DFT results

## ordered Hf0.5Zr0.5SSe (Pm), substitutional Br on the Se site (next to 2 Hf and 1 Zr), site fraction 1/8
PET-OMAD-S+D3(BJ) (machine-learned potential) results
energy of substitution: -0.78 eV

## WTaS4 (C2/m), free-standing 2D crystal, 2-layer slab
PBE+D3(BJ) results
electron work function: 5.88 eV

## C40 TaSi2
PBEsol results
a-axis length: 4.765 Å
lattice parameter c: 6.555 Å
density: 9.165 g/cm3
average nearest-neighbor distance: 2.566 Å
shortest interatomic contact: 2.550 Å
expt.: a = 4.784, c = 6.57 Å (hexagonal), density = 9.2 g/cm³

## Co (0 0 1) (Fd-3m), film thickness 7.6 Å
MACE-MPA-0 (machine-learned potential) results
specific surface energy: 2.44 J/m2
expt.: Co (Fm-3m): mean surface energy = 1.95 J/m² (solid-vapour, near melting point)

## zinc-blende CdTe (F-43m), (110) surface, 9.2 Å film
HSE06@PBE results
valence band maximum below the vacuum level: 5.67 eV
expt.: ionisation energy = 5.8 eV ((110) face)

## HfN (10-10) (P63/mmc), film thickness 10.8 Å
PBEsol results
electron work function: 3.81 eV
expt.: HfN (Fm-3m): work function = 3.7 eV

## MgZnTe2 (R3m), (11-20) surface, 11.0 Å film
PBEsol results
electron affinity χ: 3.54 eV

## HfSe2, sheet
PBEsol results
a-axis length: 3.712 Å
thickness d from the bottommost to the topmost atom: 3.147 Å

## In2PSb (R3m), S substituting for Sb, 1 in 7
PBEsol results
energy of substitution: -0.68 eV

## Al2GaF9 (P-3m1)
PBEsol results
static dielectric constant ε0: 5.3

## VWHfC3 (P3m1)
PBE results
bulk modulus B0: 290 GPa

## SrCdZnAs2 (P3m1), (11-20) surface, 8.6 Å film
PBE results
computed electronic band gap: 0.61 eV